Q: What does r2SCAN give for HfZr₂TiN₄ (Pmm2, orthorhombic) (-2% biaxial strain in the (001) plane)?
A: The volume is 11.0 Å³/atom.

Task: estimate the PBE+U result for CaSrTi₂O₆ (Pmm2, orthorhombic).
Answer: volume 12.2 Å³/atom

Q: What does LDA give for PtSn₄ (Ccce, orthorhombic)?
A: The volume is 22.8 Å³/atom.
In experiments on it, the volume is 23.39 Å³/atom (diffraction).

Q: What does PBE give for rock-salt YSe (Fm-3m) (at 1.5 GPa)?
A: The volume is 23.6 Å³/atom.
In the lab, YSe (Fm-3m) at ambient pressure shows a volume of 23.76 Å³/atom (diffraction).

Task: estimate the SevenNet-0 (machine-learned potential) result for ZnHgS2 (P-4m2) (+1.5% uniaxial strain along [100]).
Answer: volume 23.6 Å³/atom

Task: estimate the PET-OMAD-S (machine-learned potential) result for beta-quartz SiO₂ (-1% uniaxial strain along [0001]).
Answer: volume 13.8 Å³/atom
As measured, unstrained SiO2 (P6222) has a volume of 13.23 Å³/atom (diffraction).

Task: estimate the Stillinger-Weber (force field) result for CdZnS₂ (P3m1, trigonal).
Answer: volume 22.2 Å³/atom

Q: What does LDA give for PbTiBr₆ (P312, trigonal)?
A: The volume is 30.1 Å³/atom.

Task: estimate the PET-OMat-S (machine-learned potential) result for In₃Ga₃Al₂As₈ (P3m1, trigonal).
Answer: volume 25.9 Å³/atom

Q: What does MACE-MPA-0 (machine-learned potential) give for Ta₃WC₄ (P2/m, monoclinic)?
A: The volume is 11.0 Å³/atom.

Task: estimate the PBE result for Ag₉InSn₂ (P6̄m2, hexagonal).
Answer: volume 19.9 Å³/atom

Q: What does MACE-MPA-0 (machine-learned potential) give for C36 TaCo₂ (P6₃/mmc, hexagonal)?
A: The volume is 12.8 Å³/atom.
As measured, TaCo2 (Fd-3m) has a volume of 12.59 Å³/atom (diffraction).

Task: estimate the SevenNet-l3i5 (machine-learned potential) result for Sn2GeC5 (P3m1).
Answer: volume 12.8 Å³/atom

Task: estimate the PBEsol result for Na₂AuAlCl₆ (P4/mmm, tetragonal).
Answer: volume 25.2 Å³/atom

Q: What does LDA give for rock-salt CsF (Fm3̄m, cubic)?
A: The volume is 24.5 Å³/atom.
As measured, CsF (Fm-3m) has a volume of 27.11 Å³/atom (diffraction).

Q: What does MACE-MPA-0 (machine-learned potential) give for Hf₃SiO₈ (C2/m, monoclinic) (-1% biaxial strain in the (010) plane)?
A: The volume is 11.2 Å³/atom.

Task: estimate the Stillinger-Weber (force field) result for wurtzite CdTe (P63mc).
Answer: volume 34.0 Å³/atom
As measured, CdTe (F-43m) has a volume of 34.01 Å³/atom (diffraction).

Q: What does PET-OMat-S (machine-learned potential) give for MnFe6Co (P4/mmm) (P4/mmm order with 0% unlike pairs)?
A: The volume is 11.3 Å³/atom.

Task: estimate the SevenNet-l3i5 (machine-learned potential) result for InWN₂ (P6₃/mmc, hexagonal).
Answer: volume 11.5 Å³/atom

Task: estimate the GFN1-xTB (tight binding) result for NbWSSe3 (P3m1).
Answer: volume 17.8 Å³/atom

Q: What does PBE+D3(BJ) give for Ge₂SSe₃ (P3m1, trigonal)?
A: The volume is 21.6 Å³/atom.

Q: What does PBE give for Ir₂PtNiSi₄ (Pm, monoclinic) (+2.4% uniaxial strain along [100])?
A: The volume is 14.3 Å³/atom.

Task: estimate the vdW-DF-cx result for LiBaH₃ (Pm3̄m, cubic).
Answer: volume 12.7 Å³/atom

Q: What does PET-OMat-S+D3(BJ) (machine-learned potential) give for GaAlBi₂ (P4̄m2, tetragonal)?
A: The volume is 32.3 Å³/atom.